DFT results

## trinickel carbide (Ni₃C) (space group R3̄c), biaxially strained by +2% in the (101̄0) plane, cell otherwise fixed
r2SCAN results
remark: without LO-TO splitting
highest Γ-point phonon frequency: 668 1/cm

## Cs2K2ZnP2 (space group R-3m)
r2SCAN results
remark: without LO-TO splitting
highest Γ-point phonon frequency: 414 1/cm

## B₆P₂AsSb₃ (space group P3m1)
PET-OMat-S (machine-learned potential) results
remark: without LO-TO splitting
highest Γ-point phonon frequency: 762 1/cm

## Ti₃S₂Te₄ (space group P3m1), at 6 gigapascals
rVV10 results
remark: without LO-TO splitting
highest Γ-point phonon frequency: 340 1/cm

## intermetallic RhPdZnGa (space group F4̄3m)
PBEsol results
remark: without LO-TO splitting
highest Γ-point phonon frequency: 202 1/cm

## silicon(IV) selenide (SiSe₂) (space group Cc)
PET-OMAD-S (machine-learned potential) results
remark: without LO-TO splitting
highest Γ-point phonon frequency: 456 1/cm
experiment: SiSe2 (bulk chain structure of edge-sharing tetrahedra, Ibam): highest zone-centre phonon = 515 cm⁻¹ (Raman)

## intermetallic HfTaNb (space group I4mm)
PET-OMat-S (machine-learned potential) results
remark: without LO-TO splitting
highest Γ-point phonon frequency: 189 1/cm

## SnPo (space group F4̄3m)
PET-MAD-S 1.6 (machine-learned potential) results
remark: without LO-TO splitting
highest Γ-point phonon frequency: 104 1/cm

## PdPt2Sb2 (space group R-3m)
r2SCAN results
remark: without LO-TO splitting
highest Γ-point phonon frequency: 179 1/cm

## lanthanum manganese oxide (LaMn₂O₆) (space group P3̄1m)
r2SCAN results
remark: without LO-TO splitting
highest Γ-point phonon frequency: 699 1/cm

## frankdicksonite (barium difluoride), (110) in-plane biaxial strain of +1.6%
PBEsol results
remark: without LO-TO splitting
highest Γ-point phonon frequency: 240 1/cm
experiment: unstrained BaF2 (fluorite, Fm-3m): highest zone-centre phonon = 240.9 cm⁻¹ (single crystal, 300 K, Raman spectroscopy)

## Si3Ni2 (space group I4/mmm)
PBEsol results
remark: without LO-TO splitting
highest Γ-point phonon frequency: 471 1/cm